Y4BSeS2 (Imma), Imma order with 62% unlike pairs by PET-MAD-S 1.6 (machine-learned potential) => S-wave velocity of the polycrystalline material 3.169 km/s, elastic-constant Debye temperature T<sub>D</sub> 375.9 K
La<sub>2</sub>FeIr<sub>4</sub>Pb<sub>3</sub> (P-4m2, No. 115) by DFT-PBEsol => S-wave velocity of the polycrystalline material 1.281 km/s, elastic-constant Debye temperature T<sub>D</sub> 155.7 K
Mg<sub>3</sub>CdZnSeTe<sub>4</sub> (Cm, No. 8) by DFT (r2SCAN) => S-wave velocity of the polycrystalline material 1.885 km/s, elastic-constant Debye temperature T<sub>D</sub> 199.3 K
Mg<sub>4</sub>Co<sub>2</sub>NiZn (R-3m, No. 166) by DFT (r2SCAN) => S-wave velocity of the polycrystalline material 3.125 km/s, elastic-constant Debye temperature T<sub>D</sub> 416.7 K
AlGaS<sub>2</sub>Te (P4<sub>3</sub>, No. 78) by DFT-PBEsol => S-wave velocity of the polycrystalline material 2.282 km/s, elastic-constant Debye temperature T<sub>D</sub> 256.7 K
FeGe<sub>2</sub> (P4/mmm, No. 123), FM spin arrangement by DFT-PBEsol => S-wave velocity of the polycrystalline material 3.251 km/s, elastic-constant Debye temperature T<sub>D</sub> 444.9 K
wolframite InTaO4 (P2/c) by DFT-PBEsol => S-wave velocity of the polycrystalline material 2.949 km/s, elastic-constant Debye temperature T<sub>D</sub> 428.4 K
CdHgSSe (Ima2, No. 46) by Stillinger-Weber (force field) => S-wave velocity of the polycrystalline material 2.053 km/s, elastic-constant Debye temperature T<sub>D</sub> 229.1 K
VRe (Imma, No. 74), with the lattice vectors of VCr by DFT (r2SCAN) => S-wave velocity of the polycrystalline material 3.639 km/s, elastic-constant Debye temperature T<sub>D</sub> 526.5 K
Ag<sub>3</sub>Mn<sub>3</sub>VTe<sub>8</sub> (R-3m, No. 166) by DFT (r2SCAN) => S-wave velocity of the polycrystalline material 1.591 km/s, elastic-constant Debye temperature T<sub>D</sub> 180.4 K
Mn2Fe3Al4 (P-3m1) by DFT-PBEsol => S-wave velocity of the polycrystalline material 3.434 km/s, elastic-constant Debye temperature T<sub>D</sub> 501.6 K
YCu (Cmcm, No. 63), with the lattice vectors of YAu by DFT (r2SCAN) => S-wave velocity of the polycrystalline material 1.489 km/s, elastic-constant Debye temperature T<sub>D</sub> 173.9 K [experiment: unstrained YCu (Pnma): Debye temperature 260 K (calorimetric, calorimetry 2-80 K)]
CdZn<sub>3</sub>Se<sub>2</sub>Te<sub>2</sub> (Pmm2, No. 25) by DFT-PBEsol => S-wave velocity of the polycrystalline material 1.971 km/s, elastic-constant Debye temperature T<sub>D</sub> 220.5 K
NiAu<sub>2</sub> (Cmcm, No. 63) by EAM (force field) => S-wave velocity of the polycrystalline material 1.480 km/s, elastic-constant Debye temperature T<sub>D</sub> 201.4 K
PbBi<sub>2</sub>O<sub>4</sub> (C2/m, No. 12) by DFT-PBEsol => S-wave velocity of the polycrystalline material 1.571 km/s, elastic-constant Debye temperature T<sub>D</sub> 197.9 K
Sr2NiO3Br (P4/nmm), on the lattice of Sr2NiO3Cl by DFT-PBEsol => S-wave velocity of the polycrystalline material 2.920 km/s, elastic-constant Debye temperature T<sub>D</sub> 393.6 K
ZrSi (Cmmm, No. 65), with the lattice vectors of TiSi by DFT (r2SCAN) => S-wave velocity of the polycrystalline material 3.953 km/s, elastic-constant Debye temperature T<sub>D</sub> 541.4 K
Cu<sub>2</sub>InAlSe<sub>4</sub> (Ama2, No. 40) by PET-OMat-S (machine-learned potential) => S-wave velocity of the polycrystalline material 2.097 km/s, elastic-constant Debye temperature T<sub>D</sub> 243.5 K
Mg<sub>2</sub>SbN<sub>3</sub> (C2/c, No. 15) by DFT-PBEsol => S-wave velocity of the polycrystalline material 3.780 km/s, elastic-constant Debye temperature T<sub>D</sub> 537.4 K
Ag<sub>2</sub>CdSiSeTe<sub>3</sub> (Aem2, No. 39), Cm atomic arrangement with 42% mixed pairs by PET-OMAD-S (machine-learned potential) => S-wave velocity of the polycrystalline material 1.582 km/s, elastic-constant Debye temperature T<sub>D</sub> 172.2 K
Ba<sub>2</sub>Ir<sub>3</sub>Pt (Cm, No. 8) by PET-OMat-S (machine-learned potential) => S-wave velocity of the polycrystalline material 1.690 km/s, elastic-constant Debye temperature T<sub>D</sub> 203.9 K
MgAl2Nb6C3 (Cc) by PET-MAD-S 1.6 (machine-learned potential) => S-wave velocity of the polycrystalline material 3.956 km/s, elastic-constant Debye temperature T<sub>D</sub> 530.9 K
Pd2USi2 (No. 139) by DFT-PBEsol => S-wave velocity of the polycrystalline material 2.504 km/s, elastic-constant Debye temperature T<sub>D</sub> 328.9 K
AgZnCdTlS4 (Aem2) by PET-OMat-S+D3(BJ) (machine-learned potential) => S-wave velocity of the polycrystalline material 1.740 km/s, elastic-constant Debye temperature T<sub>D</sub> 203.5 K